- BiScSe₃ (Cm): SevenNet-0+D3(BJ) (machine-learned potential) elastic constant C44 9.12 GPa, Poisson's ratio (Voigt–Reuss–Hill average) 0.312
- Al₃Rb₂ (I4/mmm): MACE-MPA-0 (machine-learned potential) elastic constant C44 10.31 GPa, frequency of the highest optical mode at Γ in the computed cell 281.9 cm⁻¹, Poisson's ratio (Voigt–Reuss–Hill average) 0.226, polycrystalline longitudinal sound velocity 3.506 km s⁻¹, isotropic aggregate V_S 2.086 km s⁻¹, θ_D^el 216.5 K
- CoFe₂Ni (R3m): MACE-MPA-0 (machine-learned potential) (remark: doubtful: the cell is unstable against strain in DFT) elastic constant C44 38.96 GPa, Poisson's ratio (Voigt–Reuss–Hill average) 0.383, polycrystalline longitudinal sound velocity 4.970 km s⁻¹, isotropic aggregate V_S 2.164 km s⁻¹, θ_D^el 321.9 K
- Cs₄O₄Ru (I4/m): MACE-MPA-0 (machine-learned potential) (remark: not the ground state) elastic constant C44 2.97 GPa, Poisson's ratio (Voigt–Reuss–Hill average) 0.354, polycrystalline longitudinal sound velocity 2.394 km s⁻¹, isotropic aggregate V_S 1.137 km s⁻¹, θ_D^el 129.7 K
- Al₃AsSb₂ (I-4m2): PET-OMAD-S (machine-learned potential) elastic constant C44 39.12 GPa, Poisson's ratio (Voigt–Reuss–Hill average) 0.267, hardness (Vickers, empirical estimate) 4.543 GPa, polycrystalline longitudinal sound velocity 4.801 km s⁻¹, isotropic aggregate V_S 2.708 km s⁻¹, θ_D^el 299.2 K
- CdZnGe2As4 (I-4): PBEsol elastic constant C44 44.11 GPa, Poisson's ratio (Voigt–Reuss–Hill average) 0.278, polycrystalline longitudinal sound velocity 4.452 km s⁻¹, isotropic aggregate V_S 2.469 km s⁻¹, θ_D^el 285.3 K
- Al₂CaPd₄Y (P-6m2): SevenNet-0 (machine-learned potential) elastic constant C44 28.43 GPa, Poisson's ratio (Voigt–Reuss–Hill average) 0.349, polycrystalline longitudinal sound velocity 4.318 km s⁻¹, isotropic aggregate V_S 2.082 km s⁻¹, θ_D^el 259.8 K
- GaAl4As3Sb2 (I-4m2): PET-MAD-S 1.6 (machine-learned potential) elastic constant C44 44.51 GPa, Poisson's ratio (Voigt–Reuss–Hill average) 0.261, hardness (Vickers, empirical estimate) 5.148 GPa, polycrystalline longitudinal sound velocity 5.004 km s⁻¹, isotropic aggregate V_S 2.844 km s⁻¹, θ_D^el 320.0 K
- Br₂Cl₄Cs₂Ir (I4/mmm): MACE-MPA-0 (machine-learned potential) elastic constant C44 4.68 GPa, Poisson's ratio (Voigt–Reuss–Hill average) 0.264, polycrystalline longitudinal sound velocity 1.914 km s⁻¹, isotropic aggregate V_S 1.084 km s⁻¹, θ_D^el 109.8 K
- CmCl₃ (P6₃/m): r2SCAN elastic constant C44 32.91 GPa, maximum site-projected spin moment 6.535 Bohr magnetons, Poisson's ratio (Voigt–Reuss–Hill average) 0.282, polycrystalline longitudinal sound velocity 3.425 km s⁻¹, isotropic aggregate V_S 1.888 km s⁻¹, θ_D^el 214.3 K
- TiTaZnC (R3m): SevenNet-0 (machine-learned potential) elastic constant C44 47.09 GPa, Poisson's ratio (Voigt–Reuss–Hill average) 0.313, polycrystalline longitudinal sound velocity 4.752 km s⁻¹, isotropic aggregate V_S 2.477 km s⁻¹, θ_D^el 340.5 K
- CsLaTe₂ (R-3m): PET-OMat-S+D3(BJ) (machine-learned potential) elastic constant C44 18.07 GPa, Poisson's ratio (Voigt–Reuss–Hill average) 0.272, polycrystalline longitudinal sound velocity 2.948 km s⁻¹, isotropic aggregate V_S 1.651 km s⁻¹, θ_D^el 157.1 K
- As₄Ni₃PdSr₂ (P-4m2): MACE-MPA-0 (machine-learned potential) elastic constant C44 44.09 GPa, Poisson's ratio (Voigt–Reuss–Hill average) 0.301
- AgCoCu₄ (P4mm): PET-OMat-S (machine-learned potential) elastic constant C44 67.41 GPa, Poisson's ratio (Voigt–Reuss–Hill average) 0.349, polycrystalline longitudinal sound velocity 4.626 km s⁻¹, isotropic aggregate V_S 2.225 km s⁻¹, θ_D^el 319.2 K
- Cs3K2LiBi2 (R-3m): HSE06 elastic constant C44 3.61 GPa, Poisson's ratio (Voigt–Reuss–Hill average) 0.269, polycrystalline longitudinal sound velocity 2.128 km s⁻¹, isotropic aggregate V_S 1.196 km s⁻¹, θ_D^el 111.8 K
- Ge₂MgO₆Sn (R3): vdW-DF2 elastic constant C44 15.78 GPa, Poisson's ratio (Voigt–Reuss–Hill average) 0.222
- Ge₃NiTi₄ (I4/mcm): r2SCAN (remark: doubtful) elastic constant C44 29.29 GPa, Poisson's ratio (Voigt–Reuss–Hill average) 0.320, polycrystalline longitudinal sound velocity 5.843 km s⁻¹, isotropic aggregate V_S 3.005 km s⁻¹, θ_D^el 406.0 K
- Mg₄NiRh (P4/mmm): PET-OMat-S (machine-learned potential) elastic constant C44 54.19 GPa, Poisson's ratio (Voigt–Reuss–Hill average) 0.237, polycrystalline longitudinal sound velocity 5.165 km s⁻¹, isotropic aggregate V_S 3.031 km s⁻¹, θ_D^el 389.0 K
- La₂Ni₄P₃ (I-4m2): MACE-MPA-0 (machine-learned potential) elastic constant C44 46.99 GPa, Poisson's ratio (Voigt–Reuss–Hill average) 0.316, polycrystalline longitudinal sound velocity 5.292 km s⁻¹, isotropic aggregate V_S 2.743 km s⁻¹, θ_D^el 358.7 K
- Al₄InP₃Sb₂ (R3m): PET-OMAD-S (machine-learned potential) elastic constant C44 25.66 GPa, Poisson's ratio (Voigt–Reuss–Hill average) 0.304, hardness (Vickers, empirical estimate) 4.338 GPa, polycrystalline longitudinal sound velocity 5.204 km s⁻¹, isotropic aggregate V_S 2.761 km s⁻¹, θ_D^el 315.7 K
- tetragonal InTe (I4/mcm): PBEsol elastic constant C44 18.36 GPa, Poisson's ratio (Voigt–Reuss–Hill average) 0.236, polycrystalline longitudinal sound velocity 2.777 km s⁻¹, isotropic aggregate V_S 1.631 km s⁻¹, θ_D^el 172.3 K [experimental value: Debye temperature 169 K (single crystal, calorimetric, T^3 term of the specific heat)]
- GeHfTa (I4/mmm): MACE-MPA-0 (machine-learned potential) elastic constant C44 82.67 GPa, Poisson's ratio (Voigt–Reuss–Hill average) 0.335
- C₄HfZr₄ (I4/m): PET-MAD-S 1.6 (machine-learned potential) elastic constant C44 113.7 GPa, Poisson's ratio (Voigt–Reuss–Hill average) 0.192, polycrystalline longitudinal sound velocity 6.719 km s⁻¹, isotropic aggregate V_S 4.151 km s⁻¹, θ_D^el 559.6 K
- Zr3Co8In (P3m1): SevenNet-0 (machine-learned potential) elastic constant C44 35.03 GPa, Poisson's ratio (Voigt–Reuss–Hill average) 0.383